DFT results

## trigonal Hf2TiNb3N6 (space group P3m1)
PBEsol results
D(E) averaged from about 0.4 eV below to about 0.4 eV above EF: 0.394 states/eV per atom

## tetragonal Sr3Fe2O5Br2 (space group I4/mmm)
LDA results
remark: not the ground state
D(E) averaged from about 0.4 eV below to about 0.4 eV above EF: 0.351 states/eV per atom
spin polarisation near the Fermi level: -24.91 %
largest on-site spin moment: 2.916 Bohr magnetons
measured: ordered moment = 4.07 μB (for Fe, at 2 K, by neutron diffraction, on a powder)